Simulation summary

MgAgSb (I-4c2) by DFT (r2SCAN) -> volume 22.4 Å3/atom; vs measured: volume = 22.27 Å³/atom (diffraction)
monoclinic yttrium oxide by PBE0 -> volume 13.7 Å3/atom; vs measured: Y2O3 (Ia-3): volume = 14.89 Å³/atom (diffraction)
tetragonal sodium cadmium indium telluride (NaCd2InTe4) (I-42m) by hybrid DFT (HSE06) -> volume 37.0 Å3/atom
Nd2CoOs3 (R-3m) by DFT (r2SCAN) -> volume 18.3 Å3/atom
hexagonal Hf2CAs (P63/mmc) by DFT (r2SCAN) -> volume 15.8 Å3/atom
Bi2MgTiO6 (R3) by r2SCANh -> volume 12.5 Å3/atom
rhombohedral Zr2CO (R-3m) by DFT (r2SCAN) -> volume 12.7 Å3/atom
rhombohedral bismuth tin telluride (Bi2Sn3Te6) (R-3m) by r2SCAN+rVV10 -> volume 33.4 Å3/atom